Simulation summary

Calculations on rock-salt InN [#225] with BLYP (remark: doubtful) yield a density of states within about 0.4 eV of the Fermi level of 0.100 states/eV per atom.

With LDA, we obtain for WTi3O8 [Cm] a density of states within about 0.4 eV of the Fermi level of 0.216 states/eV per atom.

With optB88-vdW, we obtain for Al3Ta3C5 [#194] a density of states within about 0.4 eV of the Fermi level of 0.258 states/eV per atom.

With rev-vdW-DF2, we obtain for FeZnSe2 [#115] (+1% [001] uniaxial strain) (remark: doubtful) a density of states within about 0.4 eV of the Fermi level of 0.750 states/eV per atom.

Calculations on GaIn5NAs5 [#156] with r2SCAN yield a density of states within about 0.4 eV of the Fermi level of 0.095 states/eV per atom.

Calculations on Cd13Fe [#12] (-3% [010] uniaxial strain) with PBEsol yield a density of states within about 0.4 eV of the Fermi level of 0.399 states/eV per atom, a spin polarisation near the Fermi level of -28.65 %, a largest spin moment on one atom of 2.179 μB and a uniaxial stress, positive in tension of -1.025 GPa.

With PBE, we obtain for TaWAl10 [P312] (remark: doubtful) a density of states within about 0.4 eV of the Fermi level of 0.296 states/eV per atom.

With PBEsol, we obtain for gamma-Co2SiO4 (ferromagnetic (001) sheets with alternating magnetization) (remark: doubtful) a density of states within about 0.4 eV of the Fermi level of 0.827 states/eV per atom.

Calculations on ordered W0.25Mo0.75N [#186] ((0001) biaxial strain, ε = +1%) with PBEsol yield a density of states within about 0.4 eV of the Fermi level of 0.393 states/eV per atom, an energy relative to the unstrained cell of 4.003 meV/atom and a mean in-plane stress, positive in tension of 6.090 GPa.

With PBEsol, we obtain for Cr3Te4 [C2/m] (spins alternating (010) planes) a density of states within about 0.4 eV of the Fermi level of 0.537 states/eV per atom, a largest spin moment on one atom of 2.885 μB and an energy relative to the ferromagnetic start of 31.34 meV per Cr atom. When Cr3Te4 (monoclinic, C2/m) is measured, the ordered moment is 2.68 μB (single crystal, for Cr, 3 K, field-dependent magnetization M(H)).

With PBEsol, we obtain for hexagonal Laves phase Ru2Sc a density of states within about 0.4 eV of the Fermi level of 1.024 states/eV per atom.

Calculations on Al4TaTi [#74] ((100) biaxial strain, ε = +2.4%) with PBEsol yield a density of states within about 0.4 eV of the Fermi level of 0.500 states/eV per atom, an energy relative to the unstrained cell of 12.68 meV/atom and a mean in-plane stress, positive in tension of 5.246 GPa.

Calculations on Nb5HfN6 [#187] (uniaxially strained by +2.4% along [11-20], zero transverse strain) with optB86b-vdW yield a density of states within about 0.4 eV of the Fermi level of 0.258 states/eV per atom.

Calculations on α-AgF2 with LAK yield a density of states within about 0.4 eV of the Fermi level of 0.517 states/eV per atom.

With r2SCAN, we obtain for H3Cu2O3Br [R-3m] (on the lattice of H3Cu2O3Cl) a density of states within about 0.4 eV of the Fermi level of 0.421 states/eV per atom.

Calculations on MnFe2Co4Ni5 [Pmmm] (at 12 GPa) with PBE yield a density of states within about 0.4 eV of the Fermi level of 1.010 states/eV per atom, a spin polarisation near the Fermi level of -4.72 % and a largest spin moment on one atom of 2.655 μB.

With LDA, we obtain for Ta2Si2CGe3 [#35] a density of states within about 0.4 eV of the Fermi level of 0.457 states/eV per atom.

Calculations on parkerite-type Bi2Pd3Se2 ((100) biaxial strain, ε = +2%) with rVV10 yield a density of states within about 0.4 eV of the Fermi level of 0.357 states/eV per atom.

Calculations on WFeN2 [#187] with LDA yield a density of states within about 0.4 eV of the Fermi level of 0.568 states/eV per atom and a largest spin moment on one atom of 2.120 μB.

Calculations on NbZr3N4 [#139] with optB88-vdW yield a density of states within about 0.4 eV of the Fermi level of 0.402 states/eV per atom.

With optB86b-vdW, we obtain for Fe2CoO4 [#227] a density of states within about 0.4 eV of the Fermi level of 0.794 states/eV per atom, a spin polarisation near the Fermi level of -90.69 % and a largest spin moment on one atom of 2.243 μB.

Calculations on NbMo3S8 [P-6m2] (-0.75% uniaxial strain along [0001]) with LDA yield a density of states within about 0.4 eV of the Fermi level of 0.190 states/eV per atom.

Calculations on Cu7Ag2Au3 [#115] with r2SCAN (remark: doubtful) yield a density of states within about 0.4 eV of the Fermi level of 0.230 states/eV per atom.

With r2SCAN+rVV10, we obtain for NbW3S8 [Pmm2] (+2.4% uniaxial strain along [001], other dimensions held) a density of states within about 0.4 eV of the Fermi level of 0.213 states/eV per atom.

Calculations on WSTe [#6] (-2% [010] uniaxial strain) with r2SCAN yield a density of states within about 0.4 eV of the Fermi level of 0.252 states/eV per atom.

Calculations on Mo2VN3 [#187] ((11-20) biaxial strain, ε = +2.4%) with PBEsol yield a density of states within about 0.4 eV of the Fermi level of 0.508 states/eV per atom, an energy relative to the unstrained cell of 24.91 meV/atom and a mean in-plane stress, positive in tension of 17.59 GPa.

Calculations on ordered Ta0.25Nb0.75SSe [#156] with rev-vdW-DF2 (remark: doubtful: the average over energy may be far from the value at the Fermi level itself, and can even change the other way) yield a density of states within about 0.4 eV of the Fermi level of 0.690 states/eV per atom.

With PBEsol, we obtain for SnSi11 [#21] ((001) biaxial strain, ε = +0.75%) a density of states within about 0.4 eV of the Fermi level of 0.366 states/eV per atom and a mean in-plane stress, positive in tension of 1.696 GPa.

With r2SCAN, we obtain for L10 FePd [P4/mmm] (no spin) a density of states within about 0.4 eV of the Fermi level of 2.042 states/eV per atom.

With PBE, we obtain for ordered Mo0.375W0.625N [#12] (-1.2% [001] uniaxial strain) a density of states within about 0.4 eV of the Fermi level of 0.418 states/eV per atom, an energy relative to the unstrained cell of 3.210 meV/atom and a uniaxial stress, positive in tension of -7.911 GPa.

With PBE, we obtain for VWHf2O8 [#12] a density of states within about 0.4 eV of the Fermi level of 0.444 states/eV per atom, a spin polarisation near the Fermi level of 66.23 % and a largest spin moment on one atom of 2.104 μB.

Calculations on L10 PdAu [P4/mmm] with PBEsol yield a density of states within about 0.4 eV of the Fermi level of 0.693 states/eV per atom and an energy relative to the R-3m order of -18.57 meV/atom.